First-principles data

[LDA] SbPS2Se2 (P1): hole effective mass (harmonic mean over directions) = 1.079 m_0
[HSE12] Al4BP5 (R3m): cell volume per atom = 18.7 Å³ per atom
[PET-OMat-S (machine-learned potential)] Ge4Si3C (R3m), (11-20)-plane biaxial strain: +1.5%: cell volume per atom = 19.9 Å³ per atom
[r2SCAN] Ti3MoSi4C8 (R3m), under 6 GPa pressure: density of states within about 0.4 eV of the Fermi energy = 0.213 states/eV per atom
[r2SCAN] strontium lutetium hafnium oxide (SrLu2HfO6) (R-3), (0001)-plane biaxial strain: -2%: hole effective mass (harmonic mean over directions) = 3.110 m_0
[PBEsol+DMFT] Co4AgIr (P4/mmm): largest local d moment surviving at long times in the paramagnet = 1.348 μ_B, max. d-shell μ_inst = 1.787 μ_B, quasiparticle mass enhancement = 3.463
[r2SCAN] intermetallic IrCo5Ni (I4mm): net spin moment = 1.52 μ_B/atom
[SevenNet-0 (machine-learned potential)] Sc2OS2 (P4/nmm), (001)-plane biaxial strain: +3.6%: cell volume per atom = 18.2 Å³ per atom
[EAM (force field)] intermetallic Pt7Al (Fm-3m): Hill-averaged shear modulus G_H = 61.67 GPa, Young's modulus E in the Hill approximation = 171.6 GPa, elastic stiffness constant C11 = 324.5 GPa, elastic stiffness constant C12 = 233.6 GPa, elastic stiffness constant C44 = 75.67 GPa, polycrystalline Poisson's ratio ν (Hill average) = 0.392
[HSE06+D3] rhombohedral S (R-3): cell volume per atom = 26.0 Å³ per atom [observed: volume 23.56 Å³/atom (183 K, diffraction)]
[PBEsol] Ni9GeSb2 (P4/mmm), -3% [001] uniaxial strain: cell volume per atom = 11.9 Å³ per atom
[LDA] B1 YN, +1% [001] uniaxial strain: cell volume per atom = 14.1 Å³ per atom [observed: unstrained YN (Fm-3m): volume 14.50 Å³/atom (diffraction)]
[optB88-vdW] barium indium phosphide (Ba2InP2) (Cmc2_1) (remark: doubtful: it includes the strain energy of another functional's geometry): formation energy per atom = -0.94 eV per atom
[GFN1-xTB (tight binding)] intermetallic TaW7 (I4/mmm): lowest zone-centre optic mode frequency (negative when imaginary) = 125.3 cm⁻¹
[r2SCAN] CdPt2Al (P4/mmm), on the lattice of MgPt2Al: elastic stiffness constant C13 = 197.4 GPa, elastic stiffness constant C33 = 297.2 GPa, elastic stiffness constant C44 = 86.76 GPa, polycrystalline Poisson's ratio ν (Hill average) = 0.376, longitudinal sound velocity v_l (polycrystalline) = 4.567 km s⁻¹, S-wave velocity of the polycrystalline material = 2.037 km s⁻¹
[r2SCAN+D3(BJ)] Ta2WS4Te2 (P3m1): cell volume per atom = 21.8 Å³ per atom
[PBEsol+DMFT] FeB-type MnB (Pnma), (010)-plane biaxial strain: +0.75%: largest local d moment surviving at long times in the paramagnet = 1.279 μ_B, max. d-shell μ_inst = 2.262 μ_B, quasiparticle mass enhancement = 2.991
[LDA+U] C5FeO5 (C2/c), under 1 GPa pressure: CBM effective mass = 3.52 m_0
[r2SCAN+SOC] intermetallic RhSn2 (Cmce), +1% [100] uniaxial strain: calculated energy band gap = 0.00 eV [observed: unstrained RhSn2 (C16, I4/mcm): band gap 0 eV (a metal, no gap)]
[rVV10] COSe (R3m), (10-10)-plane biaxial strain: +3%: strain energy per atom = 2.736 meV per atom, average of the two in-plane principal stresses (tension taken as positive) = 0.579 GPa
[PBEsol] intermetallic FeNi2Ga (I4/mmm), lattice parameters set to FePt2Ga values: average nearest-neighbor distance = 2.675 Å, average nearest-neighbor distance at the 12-coordinate Ni site = 2.703 Å
[r2SCAN] intermetallic Co4Ni3 (I4/mmm): elastic stiffness constant C13 = 167.3 GPa, elastic stiffness constant C33 = 297.4 GPa, elastic stiffness constant C44 = 151.3 GPa, maximum spin magnetic moment on a single atom = 1.964 μ_B, polycrystalline Poisson's ratio ν (Hill average) = 0.287, longitudinal sound velocity v_l (polycrystalline) = 6.265 km s⁻¹
[r2SCAN] tantalum niobium vanadium nitride (Ta2Nb2VN5) (P-6m2): length of lattice vector a = 2.915 Å, lattice parameter c = 14.17 Å, D_calc = 10.65 g/cc, average nearest-neighbor distance = 2.191 Å, minimum distance from V to its nearest neighbors = 2.132 Å, maximum first-shell V–neighbour separation r_max = 2.132 Å
[r2SCAN] ZnSiO3 (R-3c): CBM effective mass = 0.34 m_0
[PBEsol] copper bromide (CuBr) (P6_3mc), under 3 GPa pressure: hole effective mass (harmonic mean over directions) = 0.451 m_0 [observed: CuBr (F-43m) at ambient pressure: hole mass 1.4 m_e (weighted average)]
[PBEsol] intermetallic Fe4Ni5 (I4/mmm): net spin moment = 1.52 μ_B/atom
[PBEsol] CoPt2Cu3 (Pmmm): net spin moment = 0.40 μ_B/atom
[MS2] Rb2Sb2SSe3 (P1) (remark: doubtful: it includes the strain energy of another functional's geometry): formation energy per atom = -0.75 eV per atom
[r2SCAN] gadolinium copper oxide (Gd2CuO4) (I4/mmm), -0.8% [100] uniaxial strain: density of states within about 0.2 eV of the Fermi energy = 0.098 states/eV per atom, spin polarization near E_F = 8.07 %, maximum spin magnetic moment on a single atom = 6.746 μ_B
[r2SCAN] intermetallic Ca2NiAu3Ga4 (P-4m2), biaxially strained by +3.6% in the (100) plane, cell otherwise fixed: density of states within about 0.2 eV of the Fermi energy = 0.464 states/eV per atom, average of the two in-plane principal stresses (tension taken as positive) = 6.010 GPa
[MS0] KMoBr6 (R-3m), on the lattice of RbMoBr6: maximum spin magnetic moment on a single atom = 0.932 μ_B
[r2SCAN+D3(BJ)] Te2I (C2/m), shear strain of +6.75% between the [001] and [010] directions: strain energy per atom = 6.936 meV per atom, τ = 0.821 GPa